Simulation summary

| formula | symmetry | system | experimental value | method | remark | calculated min. direct gap [eV] |
|---|---|---|---|---|---|---|
| B1 PbSe | - | on the r2SCAN+rVV10 structure | smallest direct gap 0.29 eV (rocksalt, 300 K) | GLLB-SC | - | 0.90 |
| NaScSe₂O₆ | Pnma, no. 62 | on the r2SCAN structure | optical gap 5.5 eV (298 K, UV-vis diffuse reflectance) | LC-ωPBE | - | 10.89 |
| InNaTe₂ | I4/mcm, no. 140 | on the r2SCAN+rVV10 structure | - | HISS | - | 1.81 |
| Cu₂O₅S | C2/m, no. 12 | - | - | PBE0 | - | 4.28 |
| rock-salt FeO | - | on the r2SCAN+U structure | - | r²SCAN0 | - | 3.76 |
| monoclinic Ga₂O₃ | - | - | smallest direct gap 4.76 eV (β, monoclinic) | DFT-PBE | - | 2.03 |
| KLuW2O8 | C2/c | - | - | r²SCAN+D4 | - | 4.01 |
| TaKO₃ | Pm3̄m, no. 221 | on the r2SCAN structure | smallest direct gap 4.35 eV (single crystal, spectroscopic ellipsometry) | QSGW with the vertex | - | 5.29 |
| SnP₂S₆ | R3, no. 146 | on the r2SCAN+rVV10 structure | - | r²SCAN0 | - | 3.25 |
| BaN₆ | P2₁/m, no. 11 | - | - | r²SCAN+D3 | - | 4.25 |
| Dy₂Ba₃P₄S₁₆ | Pbcn, no. 60 | on the r2SCAN structure | - | mTASK | 4f levels left out | 3.77 |
| NaBrO₃ | P2₁3, no. 198 | - | - | DFT-PBE | - | 4.57 |